Computed values

3R-CuInO2 by HSE06 -> cell volume per atom 13.7 A^3/atom; vs lab value: volume 13.60 Å³/atom (diffraction)